{"compound": "Cd4ZnBe3S8", "space_group": "C2", "method": "perturbation theory for the dielectric response (r2SCAN)", "high-frequency relative permittivity used in polaron modelling": 5.40}
{"compound": "Y2O2(CN2)", "space_group": "P-3m1", "method": "G0W0 with the Bethe-Salpeter equation (from r2SCAN)", "calculated optical bandgap at the G0W0/BSE level [eV]": 5.12, "lowest direct exciton energy (G0W0+BSE) [eV]": 5.15, "calculated electron–hole binding energy counted in the optical gap E_opt [eV]": 0.80}
{"compound": "Ti2V3B2N3", "space_group": "Cmmm", "method": "DFT (r2SCAN)", "ΔE_f [eV atom⁻¹]": -1.38}
{"compound": "Ce2ZrO6", "space_group": "Ccce", "method": "DFT (r2SCAN)", "ΔE_f [eV atom⁻¹]": -3.69}
{"compound": "Al2Se3", "space_group": "Imm2", "observed": "Al2Se3 (Cc): formation enthalpy = -566.8 kJ/mol (powder, 298 K, tabulated standard enthalpy of formation)", "method": "DFT (r2SCAN)", "ΔE_f [eV atom⁻¹]": -1.00}
{"compound": "Mg6Zr21C26", "space_group": "Fm-3m", "method": "DFT (r2SCAN)", "K_0 [GPa]": 187}
{"compound": "CrWO4", "space_group": "P21/c", "system": "(110) surface", "method": "r2SCAN+U", "E_surf [J m⁻²]": 1.25}
{"compound": "Ta6NbPdS", "space_group": "P4/nmm", "method": "rev-vdW-DF2", "calculated electronic band gap [eV]": 0.00}
{"compound": "Cu24As7S32At", "space_group": "Cm", "method": "r2SCANh", "ΔE_f [eV atom⁻¹]": -0.26}
{"compound": "GaF3", "space_group": "Cmcm", "observed": "GaF3 (rhombohedral, R-3c): band gap = 9.6 eV", "method": "hybrid DFT (HSE06)", "calculated electronic band gap [eV]": 7.73}
{"compound": "HgAl2S4", "space_group": "I-4", "system": "(100)-oriented surface, slab: large", "method": "the study of adsorption in HSE06 (starting from r2SCAN+rVV10's structures)", "E_ads of CO (HSE06) [eV]": -0.60}
{"compound": "BaZn2Al2N4", "space_group": "P4/m", "system": "(120) surface", "method": "DFT (r2SCAN)", "E_surf [J m⁻²]": 1.12}
{"compound": "Li2Zn11Ni9Mn2O24", "space_group": "P-3m1", "method": "r2SCAN+U", "calculated electronic band gap [eV]": 0.08}
{"compound": "Al5GeP4", "space_group": "R3m", "system": "(11-20)-oriented surface", "method": "DFT (PBEsol)", "E_surf [J m⁻²]": 0.91}
{"compound": "K2Nb2MoO6", "space_group": "Amm2", "method": "DFT (r2SCAN)", "magnetization M [Bohr magnetons per atom]": 0.00}
{"compound": "LuY2CuO6", "space_group": "P-1", "method": "hybrid DFT (HSE06)", "calculated E_g^dir [eV]": 2.46}